Calculated properties

Na2SO3 (P-3) | r2SCAN | unit-cell parameter a: 5.440 Å | unit cell dimension c: 6.029 Å [measured: a = 5.459, c = 6.165 Å]
phenakite-type BeLi2F4 | vdW-DF-cx | ΔE_f: -3.16 eV per atom [measured: formation enthalpy = -2273.6 kJ/mol (phenacite type, 298.15 K, derived from calorimetric enthalpies of mixing)]
columbite Nb2CoO6 | r2SCAN+rVV10 | net spin moment: 0.33 μ_B/atom
CdTm2S4 thiospinel | optB88-vdW | ΔE_f: -1.81 eV per atom
rhombohedral Bi (R-3m) | r2SCAN0 | mean atomic volume: 36.7 Å3/atom [measured: volume = 34.99 Å³/atom (4 K, diffraction)]
SrBi2Nb2O9 (Cmc21) | PBE | mean atomic volume: 14.4 Å3/atom [measured: volume = 13.53 Å³/atom (diffraction)]
ZrCuRbSe3 (Cmcm) | r2SCAN+rVV10 | E_coh: 4.50 eV per atom
monticellite (MgCaSiO4) | r2SCAN | ΔE_f: -3.23 eV per atom [measured: formation enthalpy = -540.6 kcal/mol (monticellite, 298 K)]
β-AgI | RPBE | elastic stiffness constant C33: 31.7 GPa | elastic stiffness constant C44: 5.1 GPa | elastic stiffness constant C66: 5.6 GPa [measured: C33 = 35.4 GPa (β, single crystal, 298 K, constant electric field), C44 = 3.73 GPa (β, single crystal, 298 K, constant electric field), C66 = 3.99 GPa (wurtzite, 298 K)]
NdB4 (P4/mbm) | optB86b-vdW | mean atomic volume: 10.7 Å3/atom [measured: volume = 10.56 Å³/atom (diffraction)]
hcp Y (P63/mmc) | PBE | speed of sound for longitudinal waves: 4.13 km/s | transverse elastic wave velocity: 2.43 km/s | θ_D: 250 K [measured: longitudinal speed of sound = 4280 m/s (α), transverse speed of sound = 2420 m/s (α), Debye temperature = 256 K (hexagonal, low-temperature value)]
BN (F-43m) | optB88-vdW | mean atomic volume: 6.0 Å3/atom [measured: volume = 5.91 Å³/atom (diffraction)]
B33 PtHf (Cmcm) | r2SCANh | mean atomic volume: 18.6 Å3/atom [measured: PtHf (Pm-3m): volume = 16.85 Å³/atom (diffraction)]
3C-SiC (F-43m) | HSEsol | mean atomic volume: 10.2 Å3/atom [measured: volume = 10.35 Å³/atom (diffraction)]
brucite MgO2H2 (P-3m1) | B3LYP | highest zone-center phonon frequency with LO-TO splitting: 3883 1/cm
Ca4GdO10B3 (Cm) | revPBE | spin magnetic moment of Gd: 6.79 Bohr magnetons
Na2Be4B4O11 (P1) | HSE06 | ΔE_f: -2.61 eV per atom
L12 Pd3Y | HSEsol | net spin moment: 0.00 μ_B/atom
Cr5TlSe8 (C2/m) | AM05 | mean atomic volume: 19.8 Å3/atom [measured: volume = 20.76 Å³/atom (diffraction)]
xenotime-type LuPO4 | r2SCAN+rVV10 | E_coh: 6.57 eV per atom
α-PbAlO4B | vdW-DF3-opt2 | computed smallest valence-to-conduction band separation at the same k-point: 2.91 eV
alpha-ThSi2-type LaSi2 (I41/amd) | revPBE+D3 | unit-cell parameter a: 4.231 Å | unit cell dimension c: 13.746 Å [measured: a = 4.281, c = 13.75 Å (α-ThSi2 type)]
columbite-type Nb2CaO6 | BLYP | mean atomic volume: 13.5 Å3/atom [measured: volume = 12.41 Å³/atom (diffraction)]
C14 Mn2Ta | revPBE | mean atomic volume: 13.4 Å3/atom [measured: volume = 13.26 Å³/atom (diffraction)]